1. YScAlN3 in C2/m, monoclinic, at 1.5 GPa: PET-OMAD-S (machine-learned potential) V/N 11 Å^3/atom
2. ordered Ge0.5Si2.5N4 in Pm, monoclinic, -1.5% biaxial strain in the (100) plane: MACE-MPA-0 (machine-learned potential) V/N 11 Å^3/atom
3. LiCaMg2 in P4/mmm, tetragonal, +1.2% biaxial strain in the (001) plane: PBE V/N 26 Å^3/atom
4. Pb2SnTiO6 in R3m, rhombohedral: MACE-MPA-0 (machine-learned potential) V/N 14 Å^3/atom
5. TiMo5 in P4/mmm, tetragonal: CHGNet 0.3.0 (machine-learned potential) V/N 16 Å^3/atom
6. CuPt-ordered InAs0.5Sb0.5: PBEsol V/N 31 Å^3/atom
7. ZrTiO4 in I41/amd: BLYP V/N 13 Å^3/atom
8. ordered Sn0.875Ge0.125 in P-43m, cubic, -0.75% biaxial strain in the (110) plane: LDA V/N 31 Å^3/atom
9. Ge2SiN4 in Pm: PBE V/N 12 Å^3/atom
10. ordered In0.25Ga0.5Al0.25As in P-4m2, tetragonal, -1.2% uniaxial strain along [100]: GFN1-xTB (tight binding) V/N 24 Å^3/atom
11. K2NaMoF6 in Fm-3m, cubic: PET-OMat-S (machine-learned potential) V/N 16 Å^3/atom [experiment: volume = 15.36 Å³/atom (diffraction)]
12. ordered Sn0.375Si0.625 in R3m, rhombohedral: GFN1-xTB (tight binding) V/N 26 Å^3/atom
13. AlVGe2 in R3m, rhombohedral: revPBE V/N 18 Å^3/atom
14. CdTiPAs in R3m, rhombohedral, +1% biaxial strain in the (0001) plane: PBEsol V/N 24 Å^3/atom
15. ordered Mg0.5Zn0.5O in R3m, rhombohedral: PBEsol V/N 12 Å^3/atom
16. ordered W0.375Mo0.625N in P-3m1, trigonal, -3% uniaxial strain along [1-100]: PET-OMat-S (machine-learned potential) V/N 10 Å^3/atom
17. NiO in R-3m, -2.4% biaxial strain in the (11-20) plane: rigid-ion Morse (force field) V/N 9 Å^3/atom [experiment: unstrained NiO (Fm-3m): volume = 9.08 Å³/atom (diffraction)]
18. AgAu2N in P4/mmm: RPBE V/N 21 Å^3/atom
19. CsCl-type VRu: r2SCAN V/N 13 Å^3/atom [experiment: volume = 13.37 Å³/atom (diffraction)]
20. InTe in C2/m, monoclinic: PET-OMat-S+D3(BJ) (machine-learned potential) V/N 30 Å^3/atom [experiment: InTe (Fm-3m): volume = 29.22 Å³/atom (diffraction)]
21. YCrAsS in P4/nmm, tetragonal: PBEsol V/N 20 Å^3/atom
22. ordered InP0.5As0.25Sb0.25 in P-4m2, tetragonal, +0.75% biaxial strain in the (001) plane: GFN1-xTB (tight binding) V/N 29 Å^3/atom
23. ordered W0.5Mo0.5Se2 in P-6m2, hexagonal: rev-vdW-DF2 V/N 21 Å^3/atom
24. TaZrN2 in P-6, hexagonal: PET-MAD-S 1.6 (machine-learned potential) V/N 12 Å^3/atom
25. Tb2Fe11Ni6 in R-3m, rhombohedral: PBE V/N 13 Å^3/atom
26. Si2CGe in P-4m2, tetragonal: PET-MAD-S 1.6 (machine-learned potential) V/N 15 Å^3/atom
27. AgNO3 in R3c, rhombohedral, +2% uniaxial strain along [0001]: MACE-MPA-0+D3(BJ) (machine-learned potential) (remark: doubtful: it relaxed to a cell whose proportions differ from the given one's by over 8%) V/N 13 Å^3/atom [experiment: unstrained AgNO3 (Pbca): volume = 12.97 Å³/atom (diffraction)]
28. AlF3 in Pm-3m, cubic, +1% biaxial strain in the (001) plane: r2SCAN+D3(BJ) V/N 12 Å^3/atom [experiment: unstrained AlF3 (R-3c): volume = 10.92 Å³/atom (diffraction)]
29. CoPtPdRu in Pmmm, orthorhombic: PET-OMat-S (machine-learned potential) V/N 14 Å^3/atom
30. Sr2PbZrO6 in Fm-3m, cubic, at 2.5 GPa: r2SCAN V/N 14 Å^3/atom
31. Li3Sb in Fm-3m: rVV10 V/N 18 Å^3/atom [experiment: volume = 17.64 Å³/atom (diffraction)]
32. In6S7 in P21/m, at 6 GPa: PET-OMat-S (machine-learned potential) V/N 21 Å^3/atom [experiment: In6S7 (P21/m) at ambient pressure: volume = 22.86 Å³/atom (diffraction)]